Q: What does PBEsol give for CsSnClI2 (Pmmm) ((001) biaxial strain, ε = -0.5%)?
A: The maximum distance from Sn to its first-shell neighbors is 2.703 angstrom and the ε⊥ (normal to the (001) plane) is 0.381 %.

Q: What does rigid-ion Morse (force field) give for TiSiO4 (I-4)?
A: The average volume per atom is 20.0 Å3/atom.

Task: estimate the PBE+D3(BJ) result for B4N3P (Pmm2) (remark: without LO-TO splitting).
Answer: highest Γ-point phonon frequency 1531 cm⁻¹

Task: estimate the r2SCAN result for a sheet of BN (+2% biaxial strain in its plane).
Answer: lowest ω_opt(Γ) (< 0 if imaginary) 832.2 cm⁻¹

Task: estimate the LCBOP (force field) result for a sheet of C (uniaxially strained in-plane by +1%, normal to a shortest lattice vector).
Answer: lowest ω_opt(Γ) (< 0 if imaginary) 823.2 cm⁻¹

Q: What does revTPSS give for γ-TiAl (-1% [100] uniaxial strain)?
A: The density of states within about 0.2 eV of the Fermi energy is 0.858 states/eV per atom, the mean Fermi velocity ⟨vF⟩ is 3.839 10⁵ m/s, the energy relative to the unstrained structure is 1.158 meV atom⁻¹ and the uniaxial stress σ (positive in tension) is -1.864 GPa.

Q: What does PW91 give for a sheet of SnBiSbSe4 (remark: doubtful)?
A: The ionization potential (IP) is 5.63 eV.

Task: estimate the r2SCAN result for zinc-blende GaAs ((001) biaxial strain, ε = +1.5%).
Answer: average volume per atom 23.1 Å3/atom
Experimentally, unstrained GaAs (F-43m) has a volume of 22.59 Å³/atom (diffraction).

Task: estimate the PET-OMat-S (machine-learned potential) result for MoNbN2 (P-6m2) (+1.6% [0001] uniaxial strain).
Answer: average volume per atom 10.5 Å3/atom

Q: What does PBE give for Si7C3 (R3m) ((0001) biaxial strain, ε = -0.75%)?
A: The c-axis length is 44.28 angstrom, the density is 2.894 g/cc, the mean nearest-neighbour (NN) spacing is 1.986 angstrom, the minimum first-shell distance around C is 1.895 angstrom, the maximum distance from C to its first-shell neighbors is 1.961 angstrom and the ε⊥ (normal to the (0001) plane) is 0.430 %.

Task: estimate the PBE result for Ag2TaNbO6 (R3) (+2.4% biaxial strain in the (0001) plane) (remark: doubtful).
Answer: directionally averaged hole effective mass (harmonic mean) 2.353 m₀

Q: What does PBEsol give for SrReH9 (P63/mmc)?
A: The directionally averaged hole effective mass (harmonic mean) is 0.577 m₀.

Task: estimate the rigid-ion Morse (force field) result for SnGe2O6 (P1) (P1 order with 67% unlike pairs).
Answer: average volume per atom 18.2 Å3/atom

Q: What does PBEsol give for Ta3V2N5 (Amm2)?
A: The ΔEf is -1.32 eV atom⁻¹.

Task: estimate the PET-OMat-S (machine-learned potential) result for NiCu2Ru (P4/mmm).
Answer: K0 166 GPa

Q: What does PBE give for a sheet of ordered W0.5Mo0.5O3 (in-plane εxx = εyy = -1.5%)?
A: The mean nearest-neighbour (NN) spacing is 1.794 angstrom, the thickness d from the bottommost to the topmost atom is 6.615 angstrom, the minimum first-shell distance around W is 1.691 angstrom and the maximum distance from W to its first-shell neighbors is 1.924 angstrom.

Q: What does r2SCAN give for ordered W0.5Mo0.5S0.75Te1.25 (Pm) (+0.75% [100] uniaxial strain)?
A: The calculated direct band gap is 0.891 eV.

Task: estimate the SCAN result for Fe2Pd (I4/mmm).
Answer: magnetic moment 2.07 Bohr magnetons per atom

Task: estimate the PBE result for ordered Sc0.75Al0.25N (R-3m).
Answer: average volume per atom 10.7 Å3/atom

Q: What does r2SCAN give for La7Pd3 (P63mc)?
A: The density of states within about 0.4 eV of the Fermi energy is 1.106 states/eV per atom.

Q: What does GFN1-xTB (tight binding) give for In5AlP4As2 (P3m1) (remark: without LO-TO splitting)?
A: The highest Γ-point phonon frequency is 408 cm⁻¹.

Task: estimate the PBE result for ordered TlIn0.5Ga0.5Se2 (I-42m) (remark: without LO-TO splitting).
Answer: highest Γ-point phonon frequency 239 cm⁻¹

Q: What does SevenNet-l3i5 (machine-learned potential) give for a sheet of SnSeTe (remark: without LO-TO splitting)?
A: The highest Γ-point phonon frequency is 188 cm⁻¹.

Q: What does PBEsol give for Co2Ni3Si10 (I4/mmm) (-4.5% biaxial strain in the (001) plane, other dimensions held)?
A: The density of states within about 0.4 eV of the Fermi energy is 0.160 states/eV per atom, the energy relative to the unstrained structure is 71.45 meV atom⁻¹ and the average in-plane stress (tensile positive) is -22.54 GPa.